{"formula": "Mo2SeS3", "sg": "P3m1", "case": "+0.8% biaxial strain in the (0001) plane", "xc": "rev-vdW-DF2", "lattice constant a [Å]": 3.225, "lattice constant c [Å]": 12.45, "density [g/cm³]": 5.433, "mean distance to the nearest neighbour [Å]": 2.438, "shortest distance from Mo to its first shell of neighbours [Å]": 2.414, "longest distance from Mo to its first shell of neighbours [Å]": 2.533}
{"formula": "tetragonal BaPbZr2O6", "sg": "P4/mmm, #123", "xc": "PBEsol", "lattice constant a [Å]": 4.168, "lattice constant c [Å]": 8.330, "density [g/cm³]": 7.149, "mean distance to the nearest neighbour [Å]": 2.251, "shortest distance from O to its first shell of neighbours [Å]": 2.061, "longest distance from O to its first shell of neighbours [Å]": 2.104}
{"formula": "orthorhombic Hf2ZrVO8", "sg": "Cmmm, #65", "xc": "r2SCAN", "lattice constant a [Å]": 6.687, "lattice constant b [Å]": 6.727, "lattice constant c [Å]": 6.329, "density [g/cm³]": 7.315, "mean distance to the nearest neighbour [Å]": 2.001, "shortest distance from Zr to its first shell of neighbours [Å]": 2.065}
{"formula": "orthorhombic ordered SnW0.5Mo0.5S4", "sg": "Pmm2, #25", "case": "-3% (100) biaxial strain", "xc": "rVV10", "lattice constant a [Å]": 3.475, "lattice constant b [Å]": 11.38, "lattice constant c [Å]": 6.274, "density [g/cm³]": 5.179, "mean distance to the nearest neighbour [Å]": 2.468, "shortest distance from Sn to its first shell of neighbours [Å]": 2.676}
{"formula": "Sn3S4Se2", "case": "freestanding sheet, +1.5% in-plane uniaxial strain perpendicular to the shortest lattice vector", "xc": "PBEsol", "lattice constant a [Å]": 3.686, "lattice constant b [Å]": 19.45, "mean distance to the nearest neighbour [Å]": 2.603, "height between the outermost atoms [Å]": 3.251, "shortest distance from Sn to its first shell of neighbours [Å]": 2.576, "longest distance from Sn to its first shell of neighbours [Å]": 2.713}
{"formula": "InGaAl2SbAs3", "sg": "Pm", "case": "at 1 GPa", "xc": "PBEsol", "lattice constant a [Å]": 7.194, "lattice constant b [Å]": 4.135, "lattice constant c [Å]": 7.194, "density [g/cm³]": 4.813, "mean distance to the nearest neighbour [Å]": 2.511, "shortest distance from Al to its first shell of neighbours [Å]": 2.478}
{"formula": "orthorhombic In2AlN3", "sg": "Cmc2_1, #36", "case": "+1.5% (100) biaxial strain", "xc": "PBEsol", "lattice constant a [Å]": 3.324, "lattice constant b [Å]": 17.90, "lattice constant c [Å]": 5.575, "density [g/cm³]": 5.980, "mean distance to the nearest neighbour [Å]": 1.992, "shortest distance from In to its first shell of neighbours [Å]": 2.141}
{"formula": "trigonal Ge3C2S2", "sg": "P3, #143", "case": "+1% (0001) biaxial strain", "xc": "r2SCAN", "lattice constant a [Å]": 9.852, "lattice constant c [Å]": 3.309, "density [g/cm³]": 3.654, "mean distance to the nearest neighbour [Å]": 1.974, "shortest distance from S to its first shell of neighbours [Å]": 2.211, "longest distance from S to its first shell of neighbours [Å]": 2.350}
{"formula": "TbFeAg", "sg": "Pnma", "xc": "PBE", "lattice constant a [Å]": 7.070, "lattice constant b [Å]": 4.048, "lattice constant c [Å]": 8.338}
{"formula": "Cu3V2MnO6", "sg": "C2/m", "xc": "PBE+U", "lattice constant a [Å]": 5.486, "lattice constant b [Å]": 9.122, "lattice constant c [Å]": 5.994, "β of the conventional cell [°]": 106.2}
{"formula": "orthorhombic Sn2CO6", "sg": "C222, #21", "xc": "PBE", "lattice constant a [Å]": 5.471, "lattice constant b [Å]": 9.140, "lattice constant c [Å]": 6.071, "density [g/cm³]": 3.779, "mean distance to the nearest neighbour [Å]": 1.643, "shortest distance from C to its first shell of neighbours [Å]": 1.396}
{"formula": "orthorhombic ordered Hf0.25Ti0.75N", "sg": "Cmmm, #65", "xc": "PBEsol", "lattice constant a [Å]": 6.055, "lattice constant b [Å]": 8.580, "lattice constant c [Å]": 3.040, "density [g/cm³]": 7.951, "mean distance to the nearest neighbour [Å]": 2.128, "shortest distance from Hf to its first shell of neighbours [Å]": 2.180}
{"formula": "hexagonal Pd6GeSi2", "sg": "P-6, #174", "case": "+1% strain applied along the [0001] axis", "xc": "r2SCAN", "lattice constant a [Å]": 6.530, "lattice constant c [Å]": 3.535, "density [g/cm³]": 9.761, "mean distance to the nearest neighbour [Å]": 2.482, "shortest distance from Pd to its first shell of neighbours [Å]": 2.431, "longest distance from Pd to its first shell of neighbours [Å]": 2.938}
{"formula": "tetragonal Mg2PdZn", "sg": "P4/mmm, #123", "case": "-0.5% strain applied along the [001] axis", "xc": "PBEsol", "lattice constant a [Å]": 3.214, "lattice constant c [Å]": 6.302, "density [g/cm³]": 5.620, "mean distance to the nearest neighbour [Å]": 2.743, "shortest distance from Pd to its first shell of neighbours [Å]": 2.719, "longest distance from Pd to its first shell of neighbours [Å]": 2.719}
{"formula": "cubic CeB6", "sg": "Pm-3m, #221", "xc": "PBEsol", "lattice constant a [Å]": 4.090, "density [g/cm³]": 4.975, "mean distance to the nearest neighbour [Å]": 1.819, "measured": "a = 4.141 Å (cubic hexaboride), density 4.69 g/cm³ (cubic, 298 K)"}
{"formula": "Co2ZrSi2", "sg": "I4/mmm", "case": "-3% biaxial strain in the (001) plane", "xc": "PBEsol", "lattice constant a [Å]": 3.592, "lattice constant c [Å]": 9.803, "density [g/cm³]": 6.965, "mean distance to the nearest neighbour [Å]": 2.320, "shortest distance from Co to its first shell of neighbours [Å]": 2.200, "longest distance from Co to its first shell of neighbours [Å]": 2.200}
{"formula": "quartz (SiO2)", "sg": "P3_121, #152", "xc": "PBE", "lattice constant a [Å]": 5.025, "lattice constant c [Å]": 5.519, "density [g/cm³]": 2.480, "mean distance to the nearest neighbour [Å]": 1.636, "shortest distance from O to its first shell of neighbours [Å]": 1.636, "longest distance from O to its first shell of neighbours [Å]": 1.639, "measured": "a = 4.9, c = 5.39 Å (quartz), density 2.65 g/cm³ (β-quartz (low-temperature, trigonal), 298 K)"}
{"formula": "orthorhombic ordered Rb0.5Li0.5TaO3", "sg": "Amm2, #38", "xc": "PBE", "lattice constant a [Å]": 7.974, "lattice constant b [Å]": 5.677, "lattice constant c [Å]": 5.793, "density [g/cm³]": 6.969, "mean distance to the nearest neighbour [Å]": 2.023}
{"formula": "monoclinic WVO4", "sg": "P2_1/c, #14", "case": "+0.8% (010) biaxial strain", "xc": "PBE", "lattice constant a [Å]": 5.614, "lattice constant b [Å]": 4.688, "lattice constant c [Å]": 5.655, "density [g/cm³]": 7.454, "mean distance to the nearest neighbour [Å]": 1.969, "shortest distance from W to its first shell of neighbours [Å]": 1.948}
{"formula": "tetragonal Ba3CrTaO7", "sg": "I4mm, #107", "xc": "PBE+U", "lattice constant a [Å]": 4.068, "lattice constant c [Å]": 21.89}
{"formula": "tetragonal PtNi3Si4", "sg": "P4mm, #99", "xc": "PBE", "lattice constant a [Å]": 3.239, "lattice constant c [Å]": 9.592, "density [g/cm³]": 7.977, "mean distance to the nearest neighbour [Å]": 2.335}
{"formula": "rhombohedral ordered In0.25Ga0.5Al0.25Sb", "sg": "R3m, #160", "xc": "PBE", "lattice constant a [Å]": 4.475, "lattice constant c [Å]": 43.83, "density [g/cm³]": 5.034, "mean distance to the nearest neighbour [Å]": 2.713, "shortest distance from Al to its first shell of neighbours [Å]": 2.702, "longest distance from Al to its first shell of neighbours [Å]": 2.723}
{"formula": "rhombohedral PdCoNi6", "sg": "R-3m, #166", "case": "under 5 GPa", "xc": "PBEsol", "lattice constant a [Å]": 3.938, "lattice constant c [Å]": 19.36, "density [g/cm³]": 9.916, "mean distance to the nearest neighbour [Å]": 2.355, "shortest distance from Ni to its first shell of neighbours [Å]": 2.321, "longest distance from Ni to its first shell of neighbours [Å]": 2.907}
{"formula": "27R-SiC", "sg": "R3m, #160", "xc": "PBEsol", "lattice constant a [Å]": 3.080, "lattice constant c [Å]": 68.04, "density [g/cm³]": 3.216, "mean distance to the nearest neighbour [Å]": 1.886, "shortest distance from Si to its first shell of neighbours [Å]": 1.885, "longest distance from Si to its first shell of neighbours [Å]": 1.895, "measured": "a = 3.08, c = 68 Å (27R), density 3.21 g/cm³ (27R)"}
{"formula": "AlTaO4", "sg": "C2/m", "case": "-1.5% uniaxial strain along [010]", "xc": "PBE", "lattice constant a [Å]": 12.34, "lattice constant b [Å]": 3.755, "lattice constant c [Å]": 6.535, "density [g/cm³]": 6.268, "mean distance to the nearest neighbour [Å]": 1.873, "shortest distance from Ta to its first shell of neighbours [Å]": 1.822, "measured": "AlTaO4 (C2/m): a = 12.135, b = 3.776, c = 6.449 Å (database entry for the structure in Z. Anorg. Allg. Chem. 596, on the paper's own axes); unstrained AlTaO4 (alumotantite, Pbcn): density 7.47 g/cm³"}
{"formula": "orthorhombic Ta3Mn4C7", "sg": "Cmcm, #63", "xc": "PBE", "lattice constant a [Å]": 3.030, "lattice constant b [Å]": 20.09, "lattice constant c [Å]": 8.984}
{"formula": "TiVO4", "case": "freestanding sheet, +1.5% in-plane uniaxial strain perpendicular to the shortest lattice vector", "xc": "PBEsol", "lattice constant a [Å]": 2.900, "lattice constant b [Å]": 5.151, "mean distance to the nearest neighbour [Å]": 1.937, "height between the outermost atoms [Å]": 1.925, "shortest distance from Ti to its first shell of neighbours [Å]": 1.948, "longest distance from Ti to its first shell of neighbours [Å]": 1.988}
{"formula": "rhombohedral TlBiSeTe", "sg": "R3m, #160", "xc": "PBEsol", "lattice constant a [Å]": 4.368, "lattice constant c [Å]": 22.68, "density [g/cm³]": 8.240, "mean distance to the nearest neighbour [Å]": 3.057, "shortest distance from Se to its first shell of neighbours [Å]": 2.994, "longest distance from Se to its first shell of neighbours [Å]": 3.140}
{"formula": "rhombohedral SnTiC2", "sg": "R-3m, #166", "xc": "PBEsol", "lattice constant a [Å]": 3.211, "lattice constant c [Å]": 15.54, "density [g/cm³]": 6.842, "mean distance to the nearest neighbour [Å]": 2.237, "shortest distance from C to its first shell of neighbours [Å]": 2.211, "longest distance from C to its first shell of neighbours [Å]": 2.314}
{"formula": "HfTi4Se10", "sg": "P-3m1", "case": "+1.6% biaxial strain in the (0001) plane", "xc": "PBE+D3(BJ)", "lattice constant a [Å]": 3.591, "lattice constant c [Å]": 29.14, "density [g/cm³]": 5.917, "mean distance to the nearest neighbour [Å]": 2.580, "shortest distance from Ti to its first shell of neighbours [Å]": 2.563, "longest distance from Ti to its first shell of neighbours [Å]": 2.566}
{"formula": "orthorhombic Cs3V2CrF12", "sg": "Amm2, #38", "xc": "PBEsol", "lattice constant a [Å]": 3.897, "lattice constant b [Å]": 16.60, "lattice constant c [Å]": 9.569, "density [g/cm³]": 4.188, "mean distance to the nearest neighbour [Å]": 2.097}
{"formula": "orthorhombic BeSiN2", "sg": "Pna21", "case": "at 2.5 GPa", "xc": "PBE", "lattice constant a [Å]": 4.983, "lattice constant b [Å]": 5.753, "lattice constant c [Å]": 4.684, "density [g/cm³]": 3.221, "mean distance to the nearest neighbour [Å]": 1.749, "mean distance from the Be site to its 4 nearest neighbours [Å]": 1.770, "measured": "BeSiN2 (Pna21): a = 2.869, c = 4.668 Å (mean value; basic cell, superstructure ignored, on the paper's own axes); BeSiN2 (Pna21) at ambient pressure: density 3.24 g/cm³ (298 K, X-ray)"}